Fe3Co5 (P3m1) was studied in HSE06, where its average DOS within approximately ±0.2 eV of the Fermi level equals 0.324 states/eV per atom, its degree of spin polarisation around E_F equals -40.69 % and its maximum spin magnetic moment on a single atom equals 2.989 Bohr magnetons.
Within PBEsol, a (101)-oriented surface of BaBe2N2 (I4/mcm) (9.3 Å film) is found to have an E_surf of 1.05 J/m2.
Within r²SCAN, Mn substituting for Pt in PtNiCu2Al6 (Cm) (1 in 4) is found to have an average DOS within approximately ±0.4 eV of the Fermi level of 0.237 states/eV per atom.
Within HSE12s, a (111)-oriented surface of Rh3Ga (Pm-3m) (8.8 Å film) is found to have a WF of 4.94 eV.
Ti2Pt2S5O3 (Cm) was studied in SevenNet-0 (machine-learned potential), where its ΔH_f equals -1.03 eV per atom.
Within PBEsol, CuInO3 (R3m) is found to have a cell volume per atom of 11.3 Å3/atom.
In the lab, AgSb2F12 (P-1) shows a volume of 14.65 Å³/atom (diffraction). Within rVV10, silver(II) hexafluoroantimonate (AgSb2F12) (P-1) is found to have a cell volume per atom of 14.5 Å3/atom.
Within HSE06, a (010)-oriented surface of Rb2Cd2OSe2 (C2/m) (6.4 Å film) is found to have a conduction band minimum below the vacuum level of 2.61 eV.